{"compound": "Ca2NiN2", "space_group": "C2/m", "method": "PBEsol+DMFT", "largest local d moment surviving at long times in the paramagnet [μB]": 0.039, "max. d-shell μ_inst [μB]": 1.042}
{"compound": "Y2WMoSn2C", "space_group": "Cm", "method": "LDA", "average DOS within approximately ±0.2 eV of the Fermi level [states/eV per atom]": 0.369}
{"compound": "B₄FeNi₇", "space_group": "Cmm2, No. 35", "method": "GGA-PBEsol", "compression modulus [GPa]": 275}
{"compound": "FO₂Pd", "space_group": "C222₁, No. 20", "system": "biaxial ε∥ = +3%, (010) plane", "method": "GGA-PBEsol", "average DOS within approximately ±0.2 eV of the Fermi level [states/eV per atom]": 0.525, "elastic strain energy [meV atom⁻¹]": 8.176, "avg. in-plane stress (+ = tension) [GPa]": 3.341}
{"compound": "CdO₄Rb₂Ti", "space_group": "I4̄, No. 82", "method": "HSE06", "C33 [GPa]": 40.63, "C44 [GPa]": 22.62, "Poisson's ratio (Voigt–Reuss–Hill average)": 0.355, "longitudinal sound speed in the polycrystalline material [km/s]": 3.894, "S-wave velocity of the polycrystalline material [km/s]": 1.847, "θD from elastic constants [K]": 231.9}
{"compound": "IrMoScTa", "space_group": "F4̄3m, No. 216", "system": "same cell size and shape as TiTaMoIr", "method": "PET-OMat-S (machine-learned potential)", "longitudinal sound speed in the polycrystalline material [km/s]": 5.249, "S-wave velocity of the polycrystalline material [km/s]": 2.695, "θD from elastic constants [K]": 357.4}
{"compound": "fct CoPt", "method": "PBEsol+DMFT", "largest local d moment surviving at long times in the paramagnet [μB]": 1.226, "max. d-shell μ_inst [μB]": 1.781, "mass enhancement m*/m": 2.750}
{"compound": "AlNb₄", "space_group": "Fmmm, No. 69", "system": "under uniaxial strain of +1.5% in the [001] direction, other dimensions fixed", "method": "r²SCAN", "average DOS within approximately ±0.2 eV of the Fermi level [states/eV per atom]": 0.920, "elastic strain energy [meV atom⁻¹]": 2.382, "uniaxial stress (tension positive) [GPa]": 3.638}
{"compound": "BiInSe₂", "space_group": "R3m, No. 160", "system": "uniaxial strain ∥ [11̄00]: +0.5%", "method": "HSE06", "electron effective mass [m₀]": 0.24}
{"compound": "Al₅CoNi₄", "space_group": "P3m1, No. 156", "system": "biaxial ε∥ = -3.6%, (0001) plane", "method": "LDA", "average DOS within approximately ±0.2 eV of the Fermi level [states/eV per atom]": 0.710, "spin polarisation of the electronic states near the Fermi level [%]": -18.61, "highest spin magnetic moment among all atomic sites [μB]": 0.879, "elastic strain energy [meV atom⁻¹]": 30.92, "avg. in-plane stress (+ = tension) [GPa]": -12.13}
{"compound": "CrIr3", "space_group": "P63/mmc", "system": "+2.25% uniaxial strain along [0001]", "method": "SevenNet-l3i5 (machine-learned potential)", "elastic strain energy [meV atom⁻¹]": 8.115, "uniaxial stress (tension positive) [GPa]": 8.427}
{"compound": "Cr₂Hf₃In₃", "space_group": "Immm, No. 71", "method": "SOGGA", "remark": "not the ground state", "average DOS within approximately ±0.2 eV of the Fermi level [states/eV per atom]": 0.776, "spin polarisation of the electronic states near the Fermi level [%]": -10.53, "highest spin magnetic moment among all atomic sites [μB]": 2.542}
{"compound": "Cs3NbSe2Te2", "space_group": "Fmm2", "method": "r²SCAN", "volume per atom [A^3/atom]": 46}
{"compound": "Al₃NiPt₂", "space_group": "P4̄m2, No. 115", "system": "at a pressure of 16 GPa", "method": "GGA-PBEsol", "average DOS within approximately ±0.2 eV of the Fermi level [states/eV per atom]": 0.460}
{"compound": "Ga₄Hg₂In", "space_group": "C2/m, No. 12", "method": "optB88-vdW", "remark": "doubtful: it includes the strain energy of another functional's geometry", "E_f [eV per atom]": 0.1}
{"compound": "AlNbRu", "space_group": "Pmma, No. 51", "method": "SCAN+rVV10", "E_f [eV per atom]": -0.4}
{"compound": "InAl4N2P3", "space_group": "R3m", "system": "-1% biaxial strain in the (0001) plane", "method": "HSE06", "volume per atom [A^3/atom]": 17}
{"compound": "Fe₂GaLa", "space_group": "P6₃/mmc, No. 194", "method": "HSE06", "C13 [GPa]": 31.16, "C33 [GPa]": 97.36, "C44 [GPa]": 29.56, "highest spin magnetic moment among all atomic sites [μB]": 2.943, "Poisson's ratio (Voigt–Reuss–Hill average)": 0.244, "longitudinal sound speed in the polycrystalline material [km/s]": 4.393}
{"compound": "FeTa₆V", "space_group": "Fmmm, No. 69", "method": "r²SCAN", "average DOS within approximately ±0.4 eV of the Fermi level [states/eV per atom]": 0.990}
{"compound": "MgS₄Sn₃", "space_group": "Pm3̄m, No. 221", "method": "LDA", "average DOS within approximately ±0.2 eV of the Fermi level [states/eV per atom]": 0.087}
{"compound": "Hf₅Zn₃", "space_group": "P4/mmm, No. 123", "system": "(001) in-plane biaxial strain of -3%, no out-of-plane cell relaxation", "method": "GGA-PBEsol", "avg. in-plane stress (+ = tension) [GPa]": -8.654}
{"compound": "RbKCu2C4", "space_group": "P-4m2", "system": "at 6 GPa", "method": "MGGAC", "calculated direct band gap [eV]": 1.743}
{"compound": "FeMn₅", "space_group": "Cmmm, No. 65", "method": "GGA-PBEsol", "remark": "doubtful: two programs disagree under PBEsol", "average DOS within approximately ±0.2 eV of the Fermi level [states/eV per atom]": 1.172}
{"compound": "Na3SbCo2O6", "space_group": "C2/m", "system": "spins up-up-down", "method": "AM05", "average DOS within approximately ±0.4 eV of the Fermi level [states/eV per atom]": 0.457, "spin polarisation of the electronic states near the Fermi level [%]": -32.65, "highest spin magnetic moment among all atomic sites [μB]": 2.494, "total energy relative to the calculation initialised with parallel magnetic moments [meV per Co atom]": -0.435, "measured": "Na3SbCo2O6 (C2/m): ordered moment = 1.79 μB (for Co, 1.5 K, neutron powder diffraction)"}
{"compound": "AlB₂Mn₂ MAB phase", "system": "biaxial ε∥ = +1.2%, (001) plane", "method": "HSE06", "remark": "doubtful: the run may have ended in a false, metastable or unconverged electronic or spin state", "average DOS within approximately ±0.2 eV of the Fermi level [states/eV per atom]": 0.107, "spin polarisation of the electronic states near the Fermi level [%]": 93.60, "highest spin magnetic moment among all atomic sites [μB]": 0.632, "elastic strain energy [meV atom⁻¹]": 4.767, "avg. in-plane stress (+ = tension) [GPa]": 7.099, "measured": "unstrained AlB2Mn2 (Cmmm): ordered moment = 0.71 μB (for Mn, 1.6 K, neutron powder diffraction)"}
{"compound": "B₇N₅P₂", "space_group": "R3m, No. 160", "method": "optPBE-vdW", "calculated band gap Eg [eV]": 0.0}
{"compound": "Ba₂FeO₆Pb", "space_group": "Fm3̄m, No. 225", "system": "at a pressure of 3 GPa", "method": "LAK", "remark": "not the ground state", "average DOS within approximately ±0.2 eV of the Fermi level [states/eV per atom]": 0.114, "spin polarisation of the electronic states near the Fermi level [%]": 98.08, "highest spin magnetic moment among all atomic sites [μB]": 3.514}
{"compound": "rhombohedral BS", "method": "LDA", "E_f [eV per atom]": -0.5}
{"compound": "C₁₆H₄Cl₄N₄", "space_group": "P1̄, No. 2", "method": "r2SCAN+rVV10", "calculated direct band gap [eV]": 1.713}
{"compound": "CuIn3As2Se2", "space_group": "P-4m2", "method": "HSE06", "calculated band gap Eg [eV]": 0.5}
{"compound": "Sc4N2Te3", "space_group": "Pnma", "system": "-3% uniaxial strain along [100]", "method": "r²SCAN", "volume per atom [A^3/atom]": 22}
{"compound": "As₂Ga₂In₃Sb₃", "space_group": "Cm, No. 8", "method": "r²SCAN", "E_f [eV per atom]": -0.3}